{"formula": "CoNi3Cu2Sn2", "sg": "Fmmm", "xc": "MACE-MPA-0 (machine-learned potential)", "shear modulus (Hill average) [GPa]": 62.46, "Young's modulus (Hill average) [GPa]": 163.5, "highest zone-centre vibration of the computed cell [cm⁻¹]": 240.5, "energy of mixing from Ni2CuSn and Co2CuSn in the P4/mmm structure [meV/atom]": 1.003, "Poisson's ratio (Hill average)": 0.309, "longitudinal speed of sound in a polycrystal [km/s]": 4.914}
{"formula": "NaIn2GaI4", "sg": "P2/m, monoclinic", "case": "uniaxial strain ∥ [001]: +1.5%", "xc": "TM", "remark": "doubtful: the differences between the cells may be largely numerical noise or rounding", "calculated smallest direct gap [eV]": 1.062}
{"formula": "Ta3NbW2Zn2", "sg": "I4mm, tetragonal", "xc": "DFT-PBEsol", "longitudinal speed of sound in a polycrystal [km/s]": 4.791, "transverse speed of sound in a polycrystal [km/s]": 2.558, "elastic Debye temperature [K]": 336.9}
{"formula": "SrPbF6", "sg": "R-3", "case": "on the lattice of SrSnF6", "xc": "DFT-HSE06", "calculated smallest direct gap [eV]": 6.302}
{"formula": "Mg2CoSn", "sg": "P6_3/mmc, hexagonal", "case": "uniaxial strain ∥ [11-20]: -1%", "xc": "SevenNet-0 (machine-learned potential)", "volume [Å³/atom]": 18}
{"formula": "Nb5VC6", "sg": "P-3m1", "xc": "PET-OMat-S (machine-learned potential)", "formation energy [eV/atom]": -0.5}
{"formula": "InAlPBi", "sg": "P-4m2", "xc": "DFT-r2SCAN", "shear modulus (Hill average) [GPa]": 27.10, "Young's modulus (Hill average) [GPa]": 69.81, "elastic constant C11 [GPa]": 95.29, "elastic constant C12 [GPa]": 28.94, "elastic constant C13 [GPa]": 41.03, "elastic constant C33 [GPa]": 81.81}
{"formula": "Ca2Rh3Mg", "sg": "R-3m, rhombohedral", "xc": "PET-OMat-S (machine-learned potential)", "formation energy [eV/atom]": -0.4}
{"formula": "AgAlTe2", "sg": "I-42d, tetragonal", "case": "(110) in-plane biaxial strain of +1.6%", "experiment": "unstrained AgAlTe2 (I-42d): volume = 29.31 Å³/atom (diffraction)", "xc": "MACE-MPA-0+D3(BJ) (machine-learned potential)", "volume [Å³/atom]": 31}
{"formula": "SrV2O6", "sg": "C2/m, monoclinic", "xc": "vdW-DF3-opt2", "remark": "doubtful: it relaxed to a cell whose proportions differ from the given one's by over 8%", "hole mass (harmonic mean over directions) [m_e]": 3.681}
{"formula": "TiIr2In", "sg": "P4/mmm, tetragonal", "xc": "HISS+SOC", "density of states within about 0.2 eV of the Fermi level [states/eV per atom]": 0.308, "mean Fermi velocity [10⁵ m/s]": 6.058}
{"formula": "V3Mo3Pd2", "sg": "R32, rhombohedral", "xc": "PET-OMat-S (machine-learned potential)", "remark": "without LO-TO splitting", "highest zone-center phonon [cm-1]": 256}
{"formula": "D022 VNi3", "case": "(001) in-plane biaxial strain of +1.5%", "experiment": "unstrained VNi3 (D022, I4/mmm): a = 3.542, c = 7.173 Å", "xc": "DFT-r2SCAN", "lattice constant a [Å]": 3.542, "lattice constant c [Å]": 7.015, "density [g/cm³]": 8.566, "mean distance to the nearest neighbour [Å]": 2.493, "shortest distance from Ni to its first shell of neighbours [Å]": 2.493, "longest distance from Ni to its first shell of neighbours [Å]": 2.505}
{"formula": "HfZrMo2Ge2", "sg": "I4mm, tetragonal", "xc": "DFT-HSE06", "density of states within about 0.2 eV of the Fermi level [states/eV per atom]": 0.424, "elastic constant C11 [GPa]": 169.2, "elastic constant C12 [GPa]": 174.4, "elastic constant C13 [GPa]": 140.7, "elastic constant C33 [GPa]": 322.7, "elastic constant C44 [GPa]": 80.26}
{"formula": "KLaS2", "sg": "R-3m, rhombohedral", "case": "uniaxial strain ∥ [1-100]: +1.5%", "xc": "SOGGA", "energy relative to the unstrained cell [meV/atom]": 1.277, "uniaxial stress, positive in tension [GPa]": 1.027}
{"formula": "Ca2ReNi2", "sg": "C2/m, monoclinic", "xc": "PET-OMat-S (machine-learned potential)", "elastic Debye temperature [K]": 304.5}